| formula | symmetry | case | theory | remark | result | expt. |
|---|---|---|---|---|---|---|
| NiCuSb2 | P-3m1, trigonal | - | r²SCAN | - | a 4.064 Å; c lattice constant 5.106 Å; ρ_calc 8.318 g/cm³; mean nearest-neighbour distance 2.583 Å; shortest bond length from Sb to its first coordination sphere 2.614 Å; maximum first-shell Sb–neighbour separation r_max 2.732 Å | a = 4.057, c = 5.134 Å (300 K, synchrotron powder XRD) |
| Ru2CuPtO8 | Immm, orthorhombic | - | r2SCAN+SOC | - | cell volume per atom 10.4 Å³ per atom | - |
| ordered HfSi0.5Ge0.5 | Amm2, orthorhombic | on the lattice of Ti2SiGe | optB88-vdW | - | computed bandgap energy 0.00 eV | - |
| Mg2Hf2GeO8 | C2, monoclinic | - | r²SCAN | doubtful | m_e* 0.83 m0 | - |
| BeCu2SiS4 | I-42m, tetragonal | +3% biaxial strain in the (100) plane, other dimensions held | HSE06 | - | computed bandgap energy 2.64 eV | - |
| Ca2AgPtIn4 | Amm2 | - | r²SCAN | - | D(E) averaged from about 0.4 eV below to about 0.4 eV above E_F 0.358 states/eV per atom; largest normal-mode wavenumber at the simulation cell's Brillouin-zone center 186.2 cm⁻¹; enthalpy of mixing ΔH_mix from the Cmcm end members CaPtIn2 and CaAgIn2 12.79 meV/atom | - |
| Zr2PtS6 | P-3m1, trigonal | +2% uniaxial strain along [1-100] | HSE06+D3 | - | cell volume per atom 21.8 Å³ per atom | - |
| Lu2RuNi3 | R-3m | -3.6% biaxial strain in the (10-10) plane | HSE06 | - | computed bandgap energy 0.00 eV | - |